First-principles data

Compound  Space group  System  Method  Remark  Result  experiment
Zr2SSe3  -  sheet, on the lattice of Mo2SSe3  LDA  doubtful  density of states within about 0.2 eV of the Fermi level 0.557 states/eV per atom  -
Fe2PBr  R-3m  at 3 GPa  GGA-PBE  doubtful  density of states within about 0.2 eV of the Fermi level 0.553 states/eV per atom; spin polarisation near the Fermi level -46.75 %  -
F6MnPb  No. 123  -  GGA-PBE  -  density of states within about 0.2 eV of the Fermi level 0.171 states/eV per atom; spin polarisation near the Fermi level 39.28 %; largest spin moment on one atom 3.582 μB  -
molybdenum monophosphide (MoP)  No. 187  -  LDA+SOC  -  density of states within about 0.2 eV of the Fermi level 0.386 states/eV per atom; mean Fermi velocity 6.261 10⁵ m/s  -
NbScSn4  No. 97  -  GGA-PBEsol  -  density of states within about 0.2 eV of the Fermi level 0.726 states/eV per atom  -
nickel monoantimonide (NiSb)  No. 225  -  WC  -  density of states within about 0.2 eV of the Fermi level 0.631 states/eV per atom; mean Fermi velocity 8.901 10⁵ m/s  -
Mo4N5Y  No. 123  +1.5% uniaxial strain along [001]  GGA-PBEsol  -  density of states within about 0.2 eV of the Fermi level 0.735 states/eV per atom; energy relative to the unstrained cell 2.413 meV/atom; uniaxial stress, positive in tension 3.234 GPa  -
manganese monoarsenide (MnAs)  No. 62  -  optB88-vdW  -  density of states within about 0.2 eV of the Fermi level 0.620 states/eV per atom; spin polarisation near the Fermi level -24.96 %; largest spin moment on one atom 1.897 μB  MnAs (P63/mmc): ordered moment = 3.3 μB (for Mn, at 4 K, by neutron diffraction)
titanium dihydride (TiH2)  No. 139  on the lattice of ZrH2  GGA-PBEsol  -  density of states within about 0.2 eV of the Fermi level 0.445 states/eV per atom; mean Fermi velocity 2.184 10⁵ m/s; Drude plasma energy (mean over directions) 2.581 eV; Drude plasma energy (in the basal plane) 2.505 eV; Drude plasma energy (along c) 2.728 eV; resistivity times mean free path, ρλ (mean over directions) 20.70 10⁻¹⁶ Ω m²  -
rock-salt yttrium monophosphide  No. 225  -  AM05  -  density of states within about 0.2 eV of the Fermi level 0.116 states/eV per atom  -
O6RuSr2Ti  No. 123  at 2 GPa  r²SCAN  -  density of states within about 0.2 eV of the Fermi level 0.126 states/eV per atom  -
rock-salt YAs  Fm-3m  -  revPBE  -  density of states within about 0.2 eV of the Fermi level 0.111 states/eV per atom  -
Au2BiCa4Pb  No. 166  -  LDA  doubtful  density of states within about 0.2 eV of the Fermi level 0.345 states/eV per atom  -
HfZrNbN3  I4mm  +1.6% biaxial strain in the (001) plane  GGA-PBE  -  density of states within about 0.2 eV of the Fermi level 0.371 states/eV per atom; energy relative to the unstrained cell 11.18 meV/atom; mean in-plane stress, positive in tension 9.515 GPa  -
S4TaW  -  sheet, +3% biaxial strain in its plane  GGA-PBEsol  -  density of states within about 0.2 eV of the Fermi level 0.367 states/eV per atom; energy relative to the unstrained cell 28.09 meV/atom; mean in-plane stress, positive in tension 4.637 N/m  -
B2 AlRu  -  -  GGA-PBE  -  density of states within about 0.2 eV of the Fermi level 0.814 states/eV per atom; mean Fermi velocity 5.438 10⁵ m/s  -
ZrTi4N5  R-3m  -  AM05  -  density of states within about 0.2 eV of the Fermi level 0.415 states/eV per atom  -
A15 V3Sb  Pm-3n  -  GGA-PBEsol  -  density of states within about 0.2 eV of the Fermi level 0.673 states/eV per atom  -
Mo2W3  No. 69  -  GGA-PBE  -  density of states within about 0.2 eV of the Fermi level 0.510 states/eV per atom  -
CsCl-type CaHg  No. 221  -  PBE+D3  -  density of states within about 0.2 eV of the Fermi level 0.573 states/eV per atom; mean Fermi velocity 7.835 10⁵ m/s; shear modulus (Hill average) 23.27 GPa; Young's modulus (Hill average) 58.41 GPa; elastic constant C11 62.27 GPa; elastic constant C12 28.49 GPa  -
AgCuN  No. 194  -  PBE+D3(BJ)  -  density of states within about 0.2 eV of the Fermi level 0.633 states/eV per atom  -
HfN2W  No. 187  -1.6% uniaxial strain along [0001]  GGA-PBE  -  density of states within about 0.2 eV of the Fermi level 0.353 states/eV per atom; energy relative to the unstrained cell 2.951 meV/atom; uniaxial stress, positive in tension -5.094 GPa  -
BaAl2  Fd-3m  -  LDA  -  density of states within about 0.2 eV of the Fermi level 0.561 states/eV per atom  -
MoTaTi  No. 74  -  LDA  -  density of states within about 0.2 eV of the Fermi level 0.843 states/eV per atom  -
aluminium antimonide (AlSb)  No. 225  on the lattice of InSb  r²SCAN  -  density of states within about 0.2 eV of the Fermi level 0.676 states/eV per atom; mean Fermi velocity 8.246 10⁵ m/s  -
Ag2AlLi  No. 123  +0.5% biaxial strain in the (001) plane  PBE+SOC  -  density of states within about 0.2 eV of the Fermi level 0.256 states/eV per atom; mean Fermi velocity 12.03 10⁵ m/s  -
CoFe2Ni3Pd2  No. 25  -  LDA  -  density of states within about 0.2 eV of the Fermi level 0.794 states/eV per atom; spin polarisation near the Fermi level -62.85 %; largest spin moment on one atom 2.914 μB  -
CGe2Si2Sn  No. 44  -  GGA-PBE  -  density of states within about 0.2 eV of the Fermi level 0.018 states/eV per atom  -
Ge2PbSi  No. 25  +0.8% uniaxial strain along [100]  PBE+SOC  -  density of states within about 0.2 eV of the Fermi level 0.080 states/eV per atom  -
Ge2TiV  No. 65  -  revPBE  -  density of states within about 0.2 eV of the Fermi level 0.678 states/eV per atom; mean Fermi velocity 3.190 10⁵ m/s  -
BiCo2Ti  No. 225  -  GGA-PBEsol  -  density of states within about 0.2 eV of the Fermi level 1.317 states/eV per atom; mean Fermi velocity 1.608 10⁵ m/s  -
MnPdSi  No. 189  -  GGA-PBEsol  -  density of states within about 0.2 eV of the Fermi level 0.693 states/eV per atom; spin polarisation near the Fermi level -26.01 %; largest spin moment on one atom 2.430 μB  -